BaSn2S3 (P21/m): theory against experiment

Volume
- calculated, r2SCAN+rVV10: 26.92 Å³/atom
- expt.: 26.70 Å³/atom (diffraction)